Crystal & Space group & Case & Functional & Calculated energy band gap [eV] & measured \\
\hline
W3TaSe6Te2 & P-6m2 & - & DFT-r2SCAN & 0.00 & - \\
monoclinic InGaTe₃ & C2/m, #12 & - & DFT (LDA) & 0.00 & - \\
GaSb & Pmmn & - & DFT-r2SCAN & 0.00 & GaSb (cubic, F-43m): band gap = 0.7 eV (300 K) \\
beta-quartz GeO₂ & - & - & GLLB-SC & 6.19 & GeO2 (amorphous): optical gap = 5.6 eV (absorption edge, fused glass) \\
orthorhombic Ge₂C & Imm2, #44 & - & DFT-PBEsol & 0.00 & - \\
rhombohedral Al₂AsSb & R3m, #160 & (0001)-plane biaxial strain: +1.6% & HSE06@PBE & 0.84 & - \\
hexagonal Co₂Cu₂InAl & P6̄m2, #187 & - & DFT (LDA) & 0.00 & - \\
trigonal InGaSb₂ & P3m1, #156 & - & DFT-HSE06 & 0.00 & Ga0.5In0.5Sb (alloy, F-43m): band gap = 0.34 eV \\
monoclinic InGa₂Al₂As₅ & Cm, #8 & - & DFT-PBEsol & 0.53 & - \\
GeBiSbS4 & - & sheet & DFT-PBEsol & 0.00 & - \\
CoFe & Cmmm & +2.25% uniaxial strain along [001], other dimensions held & DFT-PBEsol & 0.00 & unstrained CoFe (phase not stated): band gap = 0 eV (metallic, no gap) \\
Zr2GeSiO8 & I-4 & - & DFT-PBE & 4.15 & - \\
epsilon-InSe & - & - & GW (G0W0@PBE) & 0.88 & band gap = 1.31 eV (4 K, near-band-edge photoluminescence peak) \\
wurtzite MgTe & P63mc & - & DFT-PBE & 2.36 & band gap = 3.49 eV (β, wurtzite, direct) \\
monoclinic SnMgSiGeN₄ & Cm, #8 & (001)-plane biaxial strain: +2% & HSE06@PBE & 1.87 & - \\
rhombohedral SrHgCl₃ & R3c, #161 & - & vdW-DF-C09 & 0.00 & - \\